Simulation summary

compound & space group & case & functional & remark & result & experimental value \\
\hline
Mo1 Nb2 W2 & #8 & - & r2SCAN & - & lattice constant a 13.19 Å; lattice constant b 4.555 Å; lattice constant c 2.783 Å; density 13.02 g/cm³; mean distance to the nearest neighbour 2.755 Å; β of the conventional cell 97.90 ° & - \\
SnSi7C8 & R3m & - & PET-OMAD-S+D3(BJ) (machine-learned potential) & - & elastic constant C44 125.8 GPa; Poisson's ratio (Hill average) 0.204; Vickers hardness (empirical estimate) 22.92 GPa; longitudinal speed of sound in a polycrystal 10.16 km/s; transverse speed of sound in a polycrystal 6.197 km/s; elastic Debye temperature 921.7 K & - \\
B1 baria & - & - & rigid-ion Morse (force field) & - & volume 20.8 Å³ per atom & - \\
B2NP & P-6m2 & - & rev-vdW-DF2 & - & formation energy 0.11 eV per atom & - \\
Al2 Ga1 N4 Sc1 & #6 & +3% biaxial strain in the (010) plane & HSE06 & - & theoretical band gap 4.06 eV & - \\
LaAlP2 & P3m1 & - & PET-OMAD-S (machine-learned potential) & - & formation energy -0.61 eV per atom & - \\
Hf1 N6 Nb2 Ti2 Zr1 & #156 & -1.2% biaxial strain in the (0001) plane & PBEsol & - & density of states within about 0.4 eV of the Fermi level 0.377 states/eV per atom; mean in-plane stress, positive in tension -6.191 GPa & - \\
Cl1 Ni2 P1 & #115 & +1% biaxial strain in the (001) plane & PBE & without LO-TO splitting & highest zone-center phonon 469 cm⁻¹ & - \\
TaNb2PO10 & P-4 & - & PBEsol & - & theoretical smallest direct gap 2.856 eV & - \\
InGa2AlP4 & Pm & +0.5% biaxial strain in the (010) plane & GW (G0W0 from PBE) & - & theoretical smallest direct gap 1.779 eV & - \\
Cd4HgS5 & P3m1 & - & PET-MAD-S 1.6 (machine-learned potential) & - & volume 25.5 Å³ per atom & - \\
beta-Hg2MoO4 & P21/c & +1.6% uniaxial strain along [001] & HSE06@PBE & - & theoretical smallest direct gap 2.931 eV & - \\
Mo6CoIr & Pm-3 & +0.75% biaxial strain in the (111) plane & PET-OMat-S (machine-learned potential) & - & volume 15.1 Å³ per atom & - \\
InGa3Se3S & P3m1 & -1.2% biaxial strain in the (0001) plane & LDA & - & electron effective mass 0.11 electron masses & - \\
Co1 Ge4 Mn4 Ni3 & #6 & - & PBE & - & formation energy -0.23 eV per atom & - \\
KLiAgI3 & Pmm2 & - & PBEsol & - & formation energy -1.09 eV per atom & - \\
Cd2 S3 Zn1 & #44 & at 1.5 GPa & r2SCAN+D4 & without LO-TO splitting & highest zone-center phonon 330 cm⁻¹ & - \\
Co2 Fe3 Ti1 & #65 & - & PET-OMat-S (machine-learned potential) & - & shear modulus (Hill average) 65.72 GPa; Young's modulus (Hill average) 173.3 GPa & - \\
MgBi2SnO6 & Cm & - & LDA & - & hole mass (harmonic mean over directions) 1.614 m_e & - \\
Ge6 Pb1 Si5 & #156 & +1% uniaxial strain along [0001] & PBE & - & lattice constant a 4.022 Å; lattice constant c 20.33 Å; density 4.567 g/cm³; mean distance to the nearest neighbour 2.460 Å; shortest distance from Ge to its first shell of neighbours 2.414 Å; longest distance from Ge to its first shell of neighbours 2.816 Å & - \\
InGaAl4P6 & C222 & +1.5% uniaxial strain along [010] & SevenNet-l3i5 (machine-learned potential) & - & energy relative to the unstrained cell 1.069 meV/atom; uniaxial stress, positive in tension 1.068 GPa & - \\
Cu1 Mn1 O2 & #2 & at 5 GPa & PBEsol & - & volume 10.7 Å³ per atom & Cu1 Mn1 O2 (C2/m) at ambient pressure: volume 11.38 Å³/atom (diffraction) \\
schuetteite (Hg$_{3}$SO$_{6}$) & #152 & - & r2SCAN+D3(BJ) & - & volume 14.6 Å³ per atom & Hg3SO6 (P31): volume 14.37 Å³/atom (diffraction) \\
Ga3PAs2 & I-4m2 & - & PBE & - & elastic constant C33 107.6 GPa; elastic constant C44 54.92 GPa; Poisson's ratio (Hill average) 0.226; Vickers hardness (empirical estimate) 6.627 GPa; longitudinal speed of sound in a polycrystal 5.115 km/s; transverse speed of sound in a polycrystal 3.042 km/s & - \\